CoMnO3(OH) (P2_1) was studied in r2SCAN+rVV10, where its formation enthalpy equals -1.60 eV/atom.
Within r2SCAN, AgAuF5 (C2/c) is found to have a formation enthalpy of -1.25 eV/atom.
Within r2SCAN+U, NaMgMn(PO4)2 (Cm) is found to have a largest site-resolved magnetic moment of 3.32 μB, a saturation magnetisation μ_0M_s of 0.00 T and an E(lowest non-FM order) − E(FM) of -3 meV per magnetic atom.
Within r2SCAN, NaGeReO6 (P312) is found to have a volumetric mass density of 5.62 g cm⁻³, a decomposition energy ΔEd (compound minus competing phases) of 194 meV per atom and a cohesive energy of the solid of 5.02 eV/atom.
Within r2SCAN+D4, Ag2BiTeI3 (Pm) is found to have a volumetric mass density of 6.24 g cm⁻³ and a decomposition energy ΔEd (compound minus competing phases) of 12 meV per atom.
TiCu2Si2 (I4/mmm) was studied in r2SCAN+rVV10, where its volumetric mass density equals 5.76 g cm⁻³, its decomposition energy ΔEd (compound minus competing phases) equals 70 meV per atom and its N(EF) equals 0.22 per eV per atom.
Within PBE, Li4Y3Si4 (Immm) is found to have a mean atomic volume of 18.3 A^3/atom.
Li4Pt3O8 (P4_332) was studied in r2SCAN, where its net magnetization equals 0.00 Bohr magnetons per atom.
Within HSE06, beta-MnS is found to have a theoretical minimum direct band gap of 3.39 eV.
Within r2SCAN, AgTiF5 (Imm2) is found to have a formation enthalpy of -2.93 eV/atom.
LaAlGe (P-6m2) was studied in r2SCAN, where its mean atomic volume equals 23.7 A^3/atom. In the lab, LaAlGe (I41md) shows a volume of 23.23 Å³/atom (diffraction).
MnP-type IrSi (Pnma) was studied in PBE, where its shear modulus μ equals 83.7 GPa and its E equals 222 GPa.